Calculated properties

* NaYIn2I6 [R3]: PET-OMat-S (machine-learned potential) volume 44.7 Å³/atom
* B2Pt3Yb [P6/mmm]: r²SCAN-L volume 14.0 Å³/atom
* Ta3W13 [Amm2]: GGA-PBEsol volume 16.0 Å³/atom
* C7Si5V2 [R3m]: PET-OMat-S (machine-learned potential) volume 10.8 Å³/atom
* ordered Cs1.5Rb1.5Bi [P3m1], -1.6% biaxial strain in the (0001) plane: PET-OMAD-S (machine-learned potential) volume 51.2 Å³/atom
* Al3Ni2Pt [P3m1], -1% biaxial strain in the (10-10) plane: GGA-PBEsol volume 13.2 Å³/atom
* NiSn2U2Zn [P-6m2], +2% biaxial strain in the (0001) plane: r2SCAN meta-GGA volume 20.6 Å³/atom
* CsCl-type RuV: PET-OMat-S (machine-learned potential) volume 13.6 Å³/atom [experiment: volume 13.50 Å³/atom (diffraction)]
* CuO6Pb2Re [Fm-3m]: GGA-PBEsol volume 12.6 Å³/atom
* Ba3Fe2S9Sr [P3m1]: GGA-PBEsol (remark: not the ground state) volume 23.4 Å³/atom
* δ-titanium dihydride [Fm-3m]: r2SCAN meta-GGA volume 7.1 Å³/atom [experiment: volume 7.42 Å³/atom (diffraction)]
* ordered GaP0.5As0.375Sb0.125 [P3m1]: GFN1-xTB (tight binding) volume 23.8 Å³/atom
* ordered Ga0.75Al0.25Se0.625S0.375 [P3m1], at 4 GPa: HSE06+D3 volume 21.5 Å³/atom
* MnFeCo6 [Cmmm]: PET-OMat-S (machine-learned potential) volume 10.4 Å³/atom
* Au2FeGa [Fm-3m]: r2SCAN meta-GGA (remark: not the ground state) volume 15.8 Å³/atom
* Al5As5InSb [P3m1]: r2SCAN meta-GGA volume 24.8 Å³/atom
* HfMoSi4W2 [Pmmm]: GGA-PBEsol volume 14.8 Å³/atom
* O4Ti2Zn [Cmcm]: GGA-PBEsol volume 9.7 Å³/atom
* CoPdTi4 [P4/mmm]: r2SCAN meta-GGA volume 15.2 Å³/atom
* O6SnY2Zn [C2/m], at 5 GPa: r2SCAN meta-GGA volume 12.0 Å³/atom
* AgTi [Pm-3m]: EAM (force field) volume 17.9 Å³/atom [experiment: AgTi (P4/mmm): volume 17.17 Å³/atom (diffraction)]
* ZrIrCuAl [P-43m]: GGA-PBEsol volume 15.4 Å³/atom
* ordered CuLuSe1.75S0.25 [Imm2]: PET-MAD-S 1.6 (machine-learned potential) volume 24.9 Å³/atom
* AlAu6La2 [P-3m1]: r2SCAN meta-GGA volume 21.7 Å³/atom